DFT results

| formula | symmetry | case | functional | remark | IP [eV] | lab value |
|---|---|---|---|---|---|---|
| hexagonal MgCuAs | P63mc, no. 186 | (10-10) slab, film thickness 7.1 Å | BEEF-vdW | - | 4.5 | - |
| rhombohedral Ga4AlAs3Sb2 | R3m, no. 160 | (11-20) slab, film thickness 8.3 Å | revTPSS | - | 4.9 | - |
| tetragonal Mo2VO6 | P42/mnm, no. 136 | (001) slab, film thickness 4.2 Å | HSE06 | - | 5.9 | - |
| ZnSb2 | P21/c | (001) surface, 4.3 Å film | HSE06 | - | 5.2 | - |
| Mg2SeI2 | - | Te replacing Se in a sheet, 1 of 7 replaced | N12-SX | - | 6.6 | - |
| orthorhombic In2Ga3AsSb4 | Imm2, no. 44 | (100) slab, film thickness 6.6 Å | HSE06 | - | 4.9 | - |
| rhombohedral RbScS2 | R-3m, no. 166 | (11-20) slab, film thickness 5.7 Å | PBEsol | - | 4.2 | - |
| rhombohedral RbHS | R3m, no. 160 | (11-20) slab, film thickness 10.3 Å | PBEsol | doubtful: this method may have relaxed the cell to another structure than the given one | 4.6 | - |
| orthorhombic KLiO | Cmce, no. 64 | (110) slab, film thickness 12.8 Å | HSE06 | - | 3.4 | - |
| monoclinic BaSi2 | C2/m, no. 12 | (010) slab, film thickness 6.3 Å | r2SCAN | - | 2.6 | - |
| Zr2S3Se | Pmn21 | sheet, 2 layers | LDA | doubtful | 6.3 | ZrS1.5Se0.5 (alloy, P-3m1): ionisation energy 6.74 eV ((001) face, photoemission threshold) |
| KCrOsO6 | P312 | (11-20) surface, 10.2 Å film | HSE06 | not the ground state; doubtful: this k-mesh is coarse for a metal | 6.4 | - |
| monoclinic CsBC2F8 | P21/m, no. 11 | (010) slab, film thickness 11.3 Å | N12 | - | 7.4 | - |
| monoclinic CaO2 | C2/c, no. 15 | (010) slab, film thickness 3.5 Å | LDA | - | 5.4 | - |
| Bi4Sb2SeTe8 | Cm | sheet, 1 layer | BEEF-vdW | doubtful | 5.5 | - |
| InAu2SbBi2 | R3m | (11-20) surface, 4.7 Å film | r2SCAN | - | 4.2 | - |
| CoCl3 | P-31m | sheet, 1 layer | rVV10 | - | 6.8 | - |
| GeSi2 | I41/amd | (110) surface, 6.9 Å film, hydrogen-capped | WC | - | 5.1 | - |
| orthorhombic ordered Cd0.5Hg0.5S | Pna21, no. 33 | (100) slab, film thickness 14.3 Å | sX-LDA | - | 6.3 | - |
| rhombohedral Y2GeCl2 | R-3m, no. 166 | 2D form, 2-layer slab | HSE06+D3 | - | 4.5 | - |
| cubic MoO2 | Fm-3m, no. 225 | (110) slab, film thickness 8.7 Å | TASK | - | 3.7 | - |
| trigonal RbCdInCl6 | P312, no. 149 | (11-20) slab, film thickness 10.0 Å | r2SCAN | - | 7.7 | - |
| orthorhombic Nb3AsP2 | Fdd2, no. 43 | (100) slab, film thickness 7.1 Å | HSE06 | doubtful | 4.2 | - |
| monoclinic BeZnTe2 | Cm, no. 8 | (010) slab, film thickness 8.2 Å | PBEsol+D3(BJ) | - | 5.3 | - |
| trigonal K2Pb2AsSb | P3m1, no. 156 | (11-20) slab, film thickness 8.8 Å | LDA | - | 3.0 | - |
| AuAlS2 | P2/c | (010) surface, 7.1 Å film | HSE03 | - | 5.8 | - |
| ordered Sb2S0.5Te2.5 | - | 2D form | GAM | - | 4.9 | - |
| monoclinic Rb2SrSn2Se4 | C2/m, no. 12 | (010) slab, film thickness 8.4 Å | HISS | - | 4.5 | - |
| monoclinic CoAlCl6 | C2, no. 5 | 2D form, 2-layer slab | rVV10 | - | 7.0 | - |
| orthorhombic Ga2Al3As3Sb2 | Imm2, no. 44 | (010) slab, film thickness 8.3 Å | LDA | - | 4.9 | - |
| monoclinic AgGaP2S6 | C2, no. 5 | 2D form, 1-layer | PBEsol+D3(BJ) | - | 5.8 | - |
| Ge3N4 | - | (0001) surface slab, ~8 Å thick, outermost N replaced by P | r2SCAN | - | 6.0 | - |